First-principles data

crystal; space group; theory; result; lab value
V2CAs MAX phase; -; rVV10; "a-axis lattice constant 3.137 Å; unit-cell edge length c 11.447 Å"; a = 3.111, c = 11.39 Å (293 K, powder XRD)
zinc blende CuCl; -; LAK; ΔE_f -0.74 eV per atom; formation enthalpy = -137.2 kJ/mol
orthorhombic Hg3Cs2S4; Ibam, no. 72; vdW-DF3-opt2; ΔE_f -0.65 eV per atom; -
InTe-II; -; B3LYP; frequency of the q = 0 transverse optical mode 56.2 1/cm; -